Q: What does r2SCAN+rVV10 give for AsSY in Pnma?
A: The volume is 20.6 Å3/atom.

Q: What does DFT-PBEsol give for Ga8LaPd2Ru6 in I4/mmm?
A: The mean linear thermal expansion coefficient at 300 K (full QHA, PBEsol) is 11.3 ×10⁻⁶ K⁻¹ and the magnitude ratio of negative to positive mode contributions to the CTE at 300 K (PBEsol) is 0.0 %.

Q: What does r2SCAN+rVV10 give for Cl2SnZr in P-3m1?
A: The net magnetic moment μ is 0.00 μ_B/atom.

Task: estimate the DFT (r2SCAN) result for Ca3Ge5MgO14 in P321 (remark: without LO-TO splitting).
Answer: highest optical phonon frequency at Γ 840 cm^-1

Task: estimate the hybrid DFT (HSE06) result for LuBO3 in P6322.
Answer: theoretical smallest direct gap 7.21 eV

Task: estimate the DFT (r2SCAN) result for BaIr2P2 in I4/mmm.
Answer: r2SCAN resistivity of a square wire of width 8 nm at 300 K 52.0 micro-ohm cm

Task: estimate the DFT (r2SCAN) result for CdMgPd in I4mm.
Answer: volumetric mass density 7.65 g/cm3, decomposition energy (negative if stable) 33 meV/atom, cohesive energy Ec 2.75 eV atom⁻¹ and DOS at the Fermi level 0.32 per eV per atom

Q: What does a constant relaxation time in r2SCAN with spin-orbit coupling give for rhombohedral CdO4U (temperature: 600, doping: 20)?
A: The Seebeck coefficient at 600 K and an electron concentration of 10²⁰ cm⁻³ in the constant relaxation time approximation is -463 μV/K and the Seebeck coefficient at 600 K and a hole concentration of 10²⁰ cm⁻³ in the constant relaxation time approximation is 392 μV/K.

Q: What does a learned potential, on a structure that the potential relaxed and DFT didn't give for CuSrZn2 in R-3m?
A: The mean atomic volume of the structure optimised with a machine-learned potential and not with DFT is 21.87 Å3/atom, the ΔEf with both energy and relaxation from an ML potential instead of DFT is -0.151 eV atom⁻¹ and the machine-learned force field energy above the hull of competing phases (MLFF-optimised geometry, not optimised by DFT) is 25 meV/atom.

Q: What does DFT-PBEsol give for Pd2InAl in Fm-3m?
A: The volumetric mass density is 9.39 g/cm3 and the DOS at the Fermi level is 0.32 per eV per atom.

Task: estimate the DFT (r2SCAN) result for La4O12Ti3 in R-3.
Answer: theoretical smallest direct gap 3.44 eV
Experiment gives it a band gap of 3.9 eV (powder, diffuse reflectance).

Task: estimate the PBEsol, Reuss's bound at 300 K result for BaKP in P63/mmc.
Answer: PBEsol-calculated K_Reuss at 300 K 28.1 GPa